DFT results

## Ag4 Br3 Cl1 (space group Pm3̄m), lattice parameters set to Na₄Br₃Cl values
PBEsol+D3 results
computed smallest direct gap: 2.432 eV

## PtIr2Al6 (space group Pmmm)
GGA-PBEsol results
computed band gap: 0.00 eV

## Ge1 Si2 Sn1 (space group P3m1), +0.8% [112̄0] uniaxial strain
GFN1-xTB (tight binding) results
atomic volume: 25.0 Å3/atom

## Ce1 Co2 La1 Si2 (space group P4mm), ε_biax = +1% in the (001) plane
GGA-PBEsol results
atomic volume: 18.4 Å3/atom

## NiAs-type MoN (space group P63/mmc), +0.75% uniaxial strain along [1-100]
PET-MAD-S 1.6 (machine-learned potential) results
atomic volume: 10.0 Å3/atom
lab value: unstrained MoN (P63mc): volume = 10.01 Å³/atom (diffraction)

## γ-silicon nitride, at p = 4 GPa
GGA-PBE results
electron band mass: 0.38 m₀
lab value: Si3N4 (amorphous): electron mass = 0.5 m_e (film, approximate value)

## Co5PdNi (space group Cm), -1% biaxial strain in the (001) plane
EAM (force field) results
E_strain: 1.298 meV/atom
mean in-plane normal stress in the tension-positive convention: -1.805 GPa

## Al2 S1 Se1, two-dimensional crystal
GGA-PBE results
remark: doubtful
valence band maximum below the vacuum level: 6.28 eV

## K6 Mn1 O4 (space group P6₃mc), spins antiparallel between neighbouring (0001) planes
HSE06 hybrid DFT results
computed smallest direct gap: 1.581 eV
maximum site-projected spin moment: 3.892 Bohr magnetons

## BP (space group R-3m)
GFN1-xTB (tight binding) results
bulk elastic modulus: 163 GPa
lab value: BP (F-43m): bulk modulus = 172 GPa

## Cl6 Na2 Pt1 (space group Fm3̄m)
GGA-PBEsol results
crystallographic density D_x: 3.530 g/cm3
mean nearest-neighbor separation: 2.540 Å
unit-cell parameter a: 9.487 Å
average distance from the Na site to its 12 nearest neighbors: 3.355 Å

## B3 In1 Sb4 (space group Pm)
GGA-PBE results
atomic volume: 22.2 Å3/atom

## Re1 S2 Se2 V1 (space group P3m1)
GGA-PBEsol results
mean density of states in a window of roughly ±0.2 eV centred on E_F: 0.704 states/eV per atom

## B2 MgAg (space group Pm-3m)
PET-MAD-S 1.6 (machine-learned potential) results
bulk elastic modulus: 65 GPa
lab value: bulk modulus = 66 GPa

## Mg1 Sb2 Si1 (space group R3m)
PBE+D3(BJ) results
formation energy from the elements: 0.15 eV per atom

## Ag2 Cu1 Sn1 (space group Pmm2)
GGA-PBEsol results
atomic volume: 16.8 Å3/atom